Simulation summary

rhombohedral ordered Sn0.125Si0.875C (R3m) was studied in PBE, where its calculated smallest valence-to-conduction band gap at the same k-point equals 2.260 eV. orthorhombic Ta3TiSi8 (C222) (uniaxially strained by -1.2% along [010]) was studied in PBEsol, where its calculated band gap Eg equals 0.00 eV. hexagonal CrC (P-6m2) (with the lattice vectors of WC) was studied in PBEsol, where its Drude plasma energy ħω_p along the c axis equals 3.791 eV, its direction-averaged ρλ equals 15.71 10⁻¹⁶ Ω m², its resistivity–mean free path product in the basal plane equals 19.06 10⁻¹⁶ Ω m², its ρλ along the c-axis equals 11.64 10⁻¹⁶ Ω m², its Poisson's ratio νH in the Hill approximation equals 0.050 and its longitudinal wave velocity of the polycrystalline aggregate equals 7.198 km s⁻¹. tetragonal CoPdPt2Ge2Si2 (I4mm) was studied in revPBE, where its mean atomic volume equals 15.0 Å3/atom. Within PBE+D3(BJ), wurtzite SiC (remark: without LO-TO splitting) is found to have a highest phonon wavenumber at q = 0 (without LO–TO splitting) of 843 1/cm. As measured, SiC (3-layer polytype, F-43m) has a highest zone-centre phonon of 795 cm⁻¹ (Raman). A sheet of HfSSe (+1% biaxial strain in its plane) was studied in PBEsol (remark: doubtful), where its IP equals 5.76 eV. hexagonal BaZrSe3 (P = 2 GPa) was studied in MACE-MPA-0 (machine-learned potential) (remark: without LO-TO splitting), where its highest phonon wavenumber at q = 0 (without LO–TO splitting) equals 247 1/cm. monoclinic Pb6S3SeTe2 (C2/m) ((100)-plane biaxial strain: +1%, cell clamped out of plane) was studied in LDA, where its energy relative to the unstrained structure equals 2.342 meV atom⁻¹ and its mean in-plane normal stress in the tension-positive convention equals 1.328 GPa. Within r2SCAN, tetragonal Al4N2PAs (I-42m) is found to have a N(E) within ~0.2 eV of EF of 0.123 states/eV per atom. Within PBEsol, rhombohedral BAlAsSb (R3m) is found to have a calculated band gap Eg of 0.60 eV. monoclinic PbSi5Ge6 (C2) was studied in r2SCAN, where its min. optical phonon freq. at Γ (imag. as negative) equals 65.17 1/cm. Within PBEsol, monoclinic ordered Ga0.25Al0.75P0.25As0.75 (Pm) (with the lattice vectors of InAl3PAs3) is found to have an average nearest-neighbor distance of 2.456 angstrom and a Ga-site bond length averaged over the 4 nearest neighbours of 2.488 angstrom. monoclinic ordered Hf0.5Ti0.5O2 (P21) was studied in PBE, where its mean atomic volume equals 10.8 Å3/atom. orthorhombic ordered MoGe0.5Si1.5 (Amm2) (uniaxially strained by +1.6% along [100]) was studied in r2SCAN, where its N(E) within ~0.2 eV of EF equals 0.073 states/eV per atom, its energy relative to the unstrained structure equals 4.484 meV atom⁻¹ and its uniaxial stress (+ tensile, − compressive) equals 6.474 GPa. orthorhombic W5Mo2 (Fmmm) was studied in SevenNet-0 (machine-learned potential), where its heat of formation equals -0.01 eV/atom. Within BLYP, rhombohedral ordered Mg0.5Zn0.5SiO3 (R3) is found to have a mean atomic volume of 9.5 Å3/atom. Within SevenNet-l3i5 (machine-learned potential), monoclinic ordered HgS0.75Se0.25 (C2/m) is found to have an incompressibility of 65 GPa. scheelite-type AgTcO4 was studied in r2SCAN, where its harmonic average of the effective mass of holes over crystal directions equals 2.134 m0. monoclinic ordered Sn0.25Ge0.25Si0.5O2 (Pm) (uniaxially strained by +0.8% along [001]) was studied in rigid-ion Morse (force field), where its mean atomic volume equals 9.5 Å3/atom. trigonal VPbSSe3 (P3m1) (with the lattice vectors of VSnSSe3) was studied in PBE+D3(BJ), where its N(E) within ~0.2 eV of EF equals 0.569 states/eV per atom, its spin polarisation in the vicinity of the Fermi level equals 43.59 % and its maximum local spin moment equals 1.194 μB. Within r2SCAN, D03 Fe3Si is found to have a net spin moment of 1.67 μB/atom. As measured, it has a saturation moment per atom of 1.2 μB (DO3, extrapolated to 0 K). cubic Si7C (P-43m) (uniaxially strained by +2% along [001]) was studied in Tersoff (force field), where its mean atomic volume equals 17.1 Å3/atom. Within PBEsol, orthorhombic TiW (Cmmm) (ε_biax = -3% in the (001) plane) (remark: without LO-TO splitting) is found to have a highest phonon wavenumber at q = 0 (without LO–TO splitting) of 252 1/cm. Within PBE, trigonal WSiC2 (P3m1) (ε_biax = -2% in the (0001) plane) is found to have a lattice parameter a of 3.042 angstrom, a c-axis lattice parameter of 11.28 angstrom, a crystal density of 8.665 g/cm3, an average nearest-neighbor distance of 1.920 angstrom, a shortest Si–neighbor distance in the first coordination shell of 1.861 angstrom and a maximum first-shell Si–neighbour separation r_max of 1.929 angstrom.